According to DFT-r2SCAN, Y2CoTiO6 in Fm-3m (remark: doubtful: it includes the strain energy of another functional's geometry) has a formation energy from the elements of -2.88 eV/atom.
According to HSE06@PBE, SnHfS<sub>4</sub> in P-3m1, no. 164 (uniaxial strain ∥ [11-20]: +1%) has a calculated energy band gap of 1.78 eV.
At the MACE-MPA-0 (machine-learned potential) level, HgPbTe<sub>2</sub> in R-3m, no. 166 (at a pressure of 1 GPa) shows a V/N of 31.3 Å^3/atom.
At the PW91 level, PdSi in Fm-3m shows a formation energy from the elements of -0.08 eV/atom. When PdSi (Pnma) is measured, the formation enthalpy is -57.7 kJ/mol, or -0.299 eV/atom (298 K).
According to DFT-r2SCAN, Ta2Si4C5Ge in P3m1 (remark: doubtful: it includes the strain energy of another functional's geometry) has a formation energy from the elements of -0.05 eV/atom.
At the DFT-PBEsol level, CdHgMn2S4 in P3m1 (remark: not the ground state) shows a largest atomic spin magnetic moment of 4.127 μB.
According to DFT-r2SCAN, CaF2 in Fm-3m (+1.5% uniaxial strain along [110]) (remark: without LO-TO splitting) has a highest-frequency Γ mode without LO–TO splitting of 329 1/cm. Experiment gives unstrained CaF2 (fluorite, Fm-3m) a highest zone-centre phonon of 323 cm⁻¹ (single crystal, 300 K, Raman spectroscopy).
According to CHGNet 0.3.0 (machine-learned potential), ordered Sr<sub>0.5</sub>Ca<sub>0.5</sub>O in R-3m, no. 166 (at a pressure of 4 GPa) (remark: without LO-TO splitting) has a highest-frequency Γ mode without LO–TO splitting of 419 1/cm.
According to SCAN, ordered Si<sub>0.5</sub>Sn<sub>0.5</sub> in R3m, no. 160 ((0001)-plane biaxial strain: -3%) has a hole conductivity effective mass (directional harmonic mean) of 0.149 m0.
At the DFT-PBEsol level, Hf<sub>2</sub>InKO<sub>6</sub> in P4/mmm, no. 123 shows a formation energy from the elements of -2.58 eV/atom.
At the LDA (VWN) level, Nb<sub>2</sub>ZrCN<sub>2</sub> in P-3m1, no. 164 shows an average DOS within approximately ±0.2 eV of the Fermi level of 0.383 states/eV per atom.
At the DFT-PBE level, Ta<sub>2</sub>O<sub>5</sub> in Pmmn, no. 59 (uniaxial strain ∥ [010]: -2.25%) shows a cell parameter a of 3.905 angstrom, a unit-cell edge length b of 12.81 angstrom, a unit-cell parameter c of 3.929 angstrom, a mass per unit volume of 7.467 g/cm^3, a mean distance to the closest neighbouring atom of 1.900 angstrom and a shortest bond length from O to its first coordination sphere of 1.845 angstrom. As measured, unstrained Ta2O5 (phase not stated) has a density of 8.2 g/cm³ (given as specific gravity).
According to DFT-r2SCAN, Na3YCl6 in R-3 has a ΔE relative to P21/c of 2.95 meV per atom.
According to rev-vdW-DF2, WSnTe<sub>4</sub> in P2/m, no. 10 (at a pressure of 4 GPa) has a V/N of 26.8 Å^3/atom.
At the EAM (force field) level, FeCo3PtNi3 in Pmm2 (-1.2% uniaxial strain along [010]) shows a V/N of 11.3 Å^3/atom.
According to DFT-PBEsol, HfTi7Si7Ge in Pm (at 3 GPa) has a calculated energy band gap of 0.00 eV.
At the optB88-vdW level, ordered Ta<sub>0.8</sub>Nb<sub>0.2</sub>C in R-3m, no. 166 ((0001)-plane biaxial strain: +2%) shows an average DOS within approximately ±0.2 eV of the Fermi level of 0.361 states/eV per atom.
At the DFT-r2SCAN level, AuCoErB<sub>2</sub> in I-4m2, no. 119 shows an average DOS within approximately ±0.2 eV of the Fermi level of 0.469 states/eV per atom, a spin polarisation in the vicinity of the Fermi level of 8.27 % and a largest atomic spin magnetic moment of 2.911 μB.
At the DFT-PBEsol level, Ti<sub>3</sub>GeO<sub>8</sub> in Pm, no. 6 shows a V/N of 16.0 Å^3/atom.
At the DFT-PBEsol level, InSbTe<sub>4</sub> in Cmmm, no. 65 shows an average DOS within approximately ±0.2 eV of the Fermi level of 0.907 states/eV per atom.
According to DFT-PBEsol, Bi<sub>3</sub>Sb in Pm, no. 6 has a lowest ω<sub>opt</sub>(Γ) (< 0 if imaginary) of 23.60 1/cm.
According to DFT-r2SCAN, CsCl-type AlRu (uniaxial strain ∥ [110]: +1.2%) has an average DOS within approximately ±0.2 eV of the Fermi level of 0.751 states/eV per atom, a Fermi velocity averaged over the Fermi surface of 5.808 10⁵ m/s, a strain-induced change in total energy of 1.827 meV per atom and a σ (uniaxial, tension positive) of 3.676 GPa.
According to DFT-PBEsol, WO3 in Pm-3m (+0.8% biaxial strain in the (001) plane) has a lowest ω<sub>opt</sub>(Γ) (< 0 if imaginary) of -295.2 1/cm.
According to DFT (LDA), CsTlCl3 in Fm-3m has a formation energy from the elements of -1.62 eV/atom.